First-principles data

## SnAgCuBaGe (Imm2)
DFT (PBEsol) results
formation energy: -0.35 eV per atom

## SiN2 (Pa-3), -1.2% biaxial strain in the (001) plane
GFN1-xTB (tight binding) results
theoretical band gap: 7.01 eV

## In2CdSiAs3P (Cm)
r2SCAN+rVV10 results
theoretical band gap: 0.91 eV

## Tl2MgSiTe4 (I-42m), uniaxial strain ε = -1.5% along [100]
GLLB-SC results
theoretical band gap: 1.57 eV

## Ag2PtPd3S6 (P-3m1), at 8 gigapascals
PET-OMat-S (machine-learned potential) results
lowest optical phonon at the zone centre (negative if imaginary): 74.94 cm⁻¹

## ZnNiLa2 (Amm2), +3% (001) biaxial strain, out-of-plane dimension fixed
HSE06 hybrid DFT results
density of states within about 0.2 eV of the Fermi level: 0.743 states/eV per atom
mean Fermi velocity: 2.567 10⁵ m/s
energy relative to the unstrained cell: 13.94 meV/atom
mean in-plane stress, positive in tension: 2.671 GPa

## PbO2 (C2/m)
N12 results
volume: 15.0 Å³ per atom
measured: PbO2 (P42/mnm): volume = 13.87 Å³/atom (diffraction)

## Al3Nb2Hf2 (P6/mmm), constrained to the Hf2Zr2Al3 lattice
r2SCAN meta-GGA results
mean distance to the nearest neighbour: 2.784 Å
mean distance from the Nb site to its 15 nearest neighbours: 3.219 Å